Simulation summary

Formula & Symmetry & System & Theory & Remark & Result & experiment \\
\hline
Cd₂SSe & P3m1, no. 156 & - & DFT-r2SCAN & - & volume 27 Å^3/atom & - \\
In₄As₃P & P4̄3m, no. 215 & +2.4% biaxial strain in the (001) plane, other dimensions held & PET-OMat-S (machine-learned potential) & - & energy difference ΔE with respect to the unstrained lattice 11.02 meV atom⁻¹; average in-plane normal stress (+ tensile, − compressive) 2.421 GPa & - \\
Fe2PtNi & I4/mmm & - & MACE-MPA-0 (machine-learned potential) & - & elastic constant C44 106.1 GPa; Poisson's ratio (Voigt–Reuss–Hill average) 0.316; speed of sound (longitudinal, polycrystalline) 4.949 km s⁻¹; v_t (polycrystal) 2.566 km s⁻¹; Debye temperature from elastic wave velocities 365.5 K & - \\
Mg4HfTiO8 & P2221 & +1.6% biaxial strain in the (001) plane & DFT-r2SCAN & - & a-axis lattice constant 6.138 Å; lattice constant b 6.171 Å; length of lattice vector c 8.351 Å; density ρ 4.742 g/cc; ⟨d_NN⟩ 1.983 Å; shortest center-to-vertex distance in the Hf coordination polyhedron 2.032 Å & - \\
HfZrO₄ & Pc, no. 7 & +0.8% biaxial strain in the (001) plane & DFT-PBEsol & - & volume 11 Å^3/atom & - \\
Mn₆SnBi & P6̄m2, no. 187 & -1% biaxial strain in the (11-20) plane & DFT-PBE & - & volume 14 Å^3/atom & - \\
rutile ZnF₂ & P4₂/mnm, no. 136 & +3% uniaxial strain along [001], other dimensions held & GW (G0W0@PBE) & - & calculated electronic band gap 6.6 eV & unstrained ZnF2 (P42/mnm): band gap = 7.0 eV \\
MoB₄ & Immm, no. 71 & - & MACE-MPA-0 (machine-learned potential) & - & formation energy per atom -0.2 eV atom⁻¹ & - \\
SnSiC₂ & P6₃mc, no. 186 & -1.5% uniaxial strain along [0001] & PET-OMat-S (machine-learned potential) & - & volume 13 Å^3/atom & - \\
NbSeTe & P3m1, no. 156 & -3.6% biaxial strain in the (0001) plane & DFT (LDA) & doubtful: it includes the strain energy of another functional's geometry & energy difference ΔE with respect to the unstrained lattice 22.97 meV atom⁻¹ & - \\
Ni7AuIn4 & P-6m2 & - & DFT-r2SCAN & - & DOS within ~0.4 eV of E_F 0.641 states/eV per atom & - \\
Mg₂SnO₄ & Pbam, no. 55 & - & DFT-PBEsol & - & volume 11 Å^3/atom & - \\
2H-AlN & - & +0.8% uniaxial strain along [0001] & PBEsol+D3 & - & m_e* 0.36 m_e & - \\
Ta₅Al₂C₃ & R3̄m, no. 166 & at 4 GPa & DFT-r2SCAN & - & DOS within ~0.2 eV of E_F 0.159 states/eV per atom & - \\
TiNiGePb & Pmn2₁, no. 31 & - & optB88-vdW & - & DOS within ~0.2 eV of E_F 0.410 states/eV per atom & - \\
In₃AlP₄ & Pmm2, no. 25 & on the lattice of In3AlAs4 & DFT (LDA) & - & calculated direct band gap 0.330 eV & In3AlP4 (alloy, P63mc): band gap = 2.05 eV (nanostructure, 300 K, cathodoluminescence) \\
GeSi₅C₆ & P3m1, no. 156 & -1.5% biaxial strain in the (0001) plane & DFT-PBE & - & out-of-plane strain normal to (0001) 0.317 % & - \\
BiGe2SbTe5 & P3m1 & - & PBE+rVV10L & doubtful: it includes the strain energy of another functional's geometry & formation energy per atom -0.1 eV atom⁻¹ & - \\
La₃Pb & Pm3̄m, no. 221 & - & MACE-MPA-0 (machine-learned potential) & - & speed of sound (longitudinal, polycrystalline) 2.881 km s⁻¹; v_t (polycrystal) 1.630 km s⁻¹; Debye temperature from elastic wave velocities 168.8 K & - \\
ZrTi₂VC₄ & Pmmm, no. 47 & -3.6% biaxial strain in the (001) plane & DFT-PBEsol & - & DOS within ~0.2 eV of E_F 0.305 states/eV per atom & - \\
Ag & Fm3̄m, no. 225 & - & DFT-PBE & - & DOS within ~0.2 eV of E_F 0.262 states/eV per atom; ⟨v_F⟩ 14.24 10⁵ m/s; Hill-averaged shear modulus G_H 29.01 GPa; Hill Young's modulus E_H 78.84 GPa; elastic constant C11 114.0 GPa; elastic constant C12 82.75 GPa & shear modulus = 30.3 GPa (293 K, isotropic aggregate), Young's modulus = 76 GPa (fcc, 293 K), C11 = 120 GPa (fcc, single crystal, 298 K), C12 = 89.7 GPa (single crystal, 293 K, isothermal) \\
defect chalcopyrite ZnGa₂S₄ & - & - & HSE06@PBE & - & calculated direct band gap 3.468 eV & - \\
theta-Ni₂Si & P6₃/mmc, no. 194 & - & DFT-PBEsol & - & volume 11 Å^3/atom & volume = 10.51 Å³/atom (diffraction) \\
GaSb & Immm & - & PET-MAD-S 1.6 (machine-learned potential) & - & volume 23 Å^3/atom & - \\
W3MoSe8 & Imm2 & -0.5% biaxial strain in the (001) plane & GFN1-xTB (tight binding) & doubtful & m_e* 0.69 m_e & - \\
hexagonal LaCl₃ & - & +1.2% biaxial strain in the (0001) plane & HSE06@PBE & - & calculated electronic band gap 6.5 eV & unstrained LaCl3 (P63/m): band gap = 7.0 eV \\
In₄AsPN₂ & P4̄2m, no. 111 & - & DFT-PBEsol & - & Hill-averaged shear modulus G_H 31.09 GPa; Hill Young's modulus E_H 83.33 GPa; elastic constant C11 119.5 GPa; elastic constant C12 71.59 GPa; elastic constant C13 72.82 GPa; elastic constant C33 109.1 GPa & - \\
CdHg₅Te₆ & C2, no. 5 & - & DFT (LDA) & without LO-TO splitting & ω_max(Γ) 180 cm⁻¹ & - \\
CoNi₃Si₄ & Pm, no. 6 & - & DFT-PBEsol & - & volume 12 Å^3/atom & - \\
PdSn₄ & Ccce, no. 68 & -1% uniaxial strain along [001] & DFT-PBEsol & - & volume 23 Å^3/atom & unstrained PdSn4 (Ccce): volume = 23.55 Å³/atom (diffraction) \\
Ba₂YNbO₆ & Fm3̄m, no. 225 & - & DFT-PBE & - & calculated electronic band gap 3.0 eV & band gap = 3.8 eV (powder, diffuse reflectance) \\
FeNi₃B₃ & Cc, no. 9 & -0.8% biaxial strain in the (001) plane & DFT-PBE & - & volume 8 Å^3/atom & - \\